Calculated properties

formula & symmetry & system & method & remark & cell volume per atom [Å³/atom] & observed \\
\hline
O4 Rb1 Ti1 Y1 & I4mm & - & BLYP & - & 17 & - \\
α-BeO & - & - & GGA-PBE & - & 7 & volume = 6.90 Å³/atom (diffraction) \\
Ge2 Pb1 Te3 & P3̄m1 & +0.5% biaxial strain in the (0001) plane & PET-MAD-S 1.6 (machine-learned potential) & - & 30 & - \\
Ge1 O6 Si2 & C222 & at 7.5 GPa & PBEsol+D3(BJ) & - & 13 & - \\
Co3 Ge1 Pt1 Si3 & R3 & +0.75% biaxial strain in the (11-20) plane & PET-OMat-S (machine-learned potential) & - & 12 & - \\
rhombohedral Sb & R-3m & - & r2SCAN meta-GGA & - & 31 & volume = 30.20 Å³/atom (diffraction) \\
As3 Ga4 Sb1 & P4̄3m & - & BLYP & - & 27 & - \\
Al4 Cu3 Ni1 & R3 & - & EAM (force field) & - & 15 & - \\
W4CoAl7 & Imm2 & - & EAM (force field) & doubtful: it relaxed to a cell whose proportions differ from the given one's by over 8% & 17 & - \\
Hf1 O2 & Pca2₁ & -0.8% uniaxial strain along [010] & PET-MAD-S 1.6 (machine-learned potential) & - & 11 & unstrained Hf1 O2 (P21/c): volume = 11.53 Å³/atom (diffraction) \\
marcasite-type RuAs₂ & - & - & MACE-MPA-0 (machine-learned potential) & - & 17 & volume = 16.61 Å³/atom (diffraction) \\
cubic SrTiO₃ & - & -3% biaxial strain in the (111) plane & rigid-ion Morse (force field) & - & 12 & unstrained SrTiO3 (Pm-3m): volume = 11.91 Å³/atom (diffraction) \\
Hf4 S1 Se7 & Cm & -2.4% biaxial strain in the (100) plane & PBE+D3(BJ) & - & 23 & - \\
CsCl-type MnRh & - & +2% biaxial strain in the (001) plane & GGA-PBEsol & - & 14 & unstrained MnRh (Pm-3m): volume = 14.10 Å³/atom (diffraction) \\
O2 Sn1 & I4/mmm & - & r2SCAN meta-GGA & - & 30 & O2 Sn1 (P42/mnm): volume = 11.92 Å³/atom (diffraction) \\
B1 Ga1 N1 Sb1 & P3m1 & - & PBE+D4 & - & 15 & - \\
Cd1 S1 & P6₃mc & at 0.5 GPa & PET-OMat-S+D3(BJ) (machine-learned potential) & - & 25 & Cd1 S1 (F-43m) at ambient pressure: volume = 24.81 Å³/atom (diffraction) \\
O6 Pb2 Sc1 Ta1 & Amm2 & - & GGA-PBE & - & 14 & - \\
CuAu-ordered InGaP2 & P-4m2 & - & PET-OMAD-S (machine-learned potential) & - & 23 & - \\
bcc Sn & Im-3m & at 0.5 GPa & GFN1-xTB (tight binding) & - & 19 & Sn (I41/amd) at ambient pressure: volume = 27.05 Å³/atom (diffraction) \\
O8 Sc1 Ta2 Y1 & P2 & - & SevenNet-l3i5 (machine-learned potential) & - & 13 & - \\
O6 Th1 Ti2 & C2/m & +1% uniaxial strain along [001] & GGA-PBEsol & - & 13 & unstrained O6 Th1 Ti2 (C2/m): volume = 12.84 Å³/atom (diffraction) \\
As1 Ga1 In1 P1 & Pmm2 & - & GGA-PBEsol & - & 24 & - \\
Mo3 S4 Se4 W1 & P3m1 & -1.5% uniaxial strain along [11-20] & PET-MAD-S 1.6+D3(BJ) (machine-learned potential) & - & 19 & - \\